Calculated properties

GeHfO₄ (space group Cmmm) by GGA-PBE -> polycrystalline transverse sound velocity 3.773 km s⁻¹, ΘD (elastic) 558.0 K
In₂AlPSb₂ (space group P3m1) by PBE+D4 -> arithmetic mean of the Voigt and Reuss shear moduli 24.45 GPa, VRH-averaged elastic modulus E 63.37 GPa, elastic stiffness coefficient c11 88.48 GPa, elastic stiffness coefficient c12 35.65 GPa, elastic stiffness coefficient c13 29.43 GPa, elastic stiffness coefficient c33 99.84 GPa
Ni₆GeSi (space group P4/mmm), under biaxial strain of +2% in the (001) plane, other dimensions fixed by PET-OMAD-S (machine-learned potential) -> strain energy 11.90 meV atom⁻¹, mean in-plane stress σ∥ (positive = tensile) 8.404 GPa
TaCu (space group Cmmm), in the TaAg lattice by PW91 -> mean density of states in a window of roughly ±0.2 eV centred on EF 0.766 states/eV per atom, Fermi velocity averaged over the Fermi surface 5.144 10⁵ m/s
Hf₃Al₃C₅ (space group P6₃/mmc), (10-10) plane strained biaxially by +2% by r²SCAN -> theoretical band gap 0.00 eV
lithium disulfide (space group P-62m) by HSE06@PBE -> theoretical band gap 1.08 eV
germanium dioxide (space group P6₂22), in the TiO₂ lattice by GGA-PBEsol (remark: without LO-TO splitting) -> highest optical phonon frequency at Γ 822 1/cm; vs observed: unstrained GeO2 (rutile-type, P42/mnm): highest zone-centre phonon = 873 cm⁻¹ (300 K, micro-Raman spectroscopy)
Cd2SSe (space group I212121) by PBEsol+D3(BJ) -> theoretical band gap 0.64 eV
antimony trisulfide (space group P-3m1) by PBE+D3(BJ) -> cell volume per atom 24.1 A^3/atom; vs observed: Sb2S3 (Pnma): volume = 24.37 Å³/atom (diffraction)
Th₃Pb₂ (space group P4/mbm) by SevenNet-l3i5 (machine-learned potential) -> elastic stiffness coefficient c44 35.55 GPa, Poisson's ratio (Hill) 0.368, speed of sound (longitudinal, polycrystalline) 2.970 km s⁻¹, polycrystalline transverse sound velocity 1.358 km s⁻¹, ΘD (elastic) 143.4 K
LaTiAl₂O₆ (space group P-3m1) by GGA-PBE -> cell volume per atom 11.9 A^3/atom
WMoS₃Se (space group Cm), (100) plane strained biaxially by -1% by PBE+D3(BJ) (remark: doubtful) -> me* 0.52 m0
CsLiTa2O6 (space group Amm2), on the lattice of RbLiTa2O6 by HSE06@PBE -> theoretical band gap 4.27 eV
VTiC2 (space group P4/mmm) by PET-MAD-S 1.6 (machine-learned potential) (remark: without LO-TO splitting) -> highest optical phonon frequency at Γ 655 1/cm
WMoN₂ (space group P3m1), shear strain of +3% between the [1-100] and [11-20] directions by r²SCAN -> average distance from each atom to its closest neighbor 2.150 Å, shortest center-to-vertex distance in the W coordination polyhedron 2.115 Å, first-shell W bond distance (max.) 2.264 Å
Fe3CoPt4Ag4 (space group Pmm2) by r²SCAN (remark: doubtful: it includes the strain energy of another functional's geometry) -> enthalpy of formation 0.02 eV atom⁻¹
Sn₂OH₂ (space group C2/m), (010) plane strained biaxially by -0.75% by rev-vdW-DF2 -> first-shell Sn bond distance (max.) 2.179 Å, strain along the (010) plane normal 0.184 %
CrPSe₄, sheet by HSE -> largest local spin magnetic moment μ_spin 3.118 μB
AlRh (space group C2/m) by GGA-PBEsol -> mean density of states in a window of roughly ±0.2 eV centred on EF 0.509 states/eV per atom, Fermi velocity averaged over the Fermi surface 5.056 10⁵ m/s
InGa₃N₄ (space group Pm), -2% [010] uniaxial strain by GGA-PBE -> cell volume per atom 12.6 A^3/atom
zinc-blende aluminum phosphide (space group F-43m) by PBE+D3 -> theoretical direct gap Eg,dir 3.198 eV; vs observed: smallest direct gap = 3.62 eV (zincblende, 300 K, excitonic gap, photoluminescence)
TiTa₇Al₂C₆ (space group P3m1), (0001) plane strained biaxially by -0.5% by r²SCAN -> mean density of states in a window of roughly ±0.4 eV centred on EF 0.243 states/eV per atom, strain energy 1.062 meV atom⁻¹, mean in-plane stress σ∥ (positive = tensile) -2.576 GPa
Ge₅HfN₈ (space group Pm) by PET-OMAD-S (machine-learned potential) -> lowest zone-center optical phonon frequency (negative if imaginary) 67.83 1/cm
HfZr4CN4 (space group R-3m), +4.5% uniaxial strain along [0001] by PET-OMAD-S (machine-learned potential) -> cell volume per atom 12.1 A^3/atom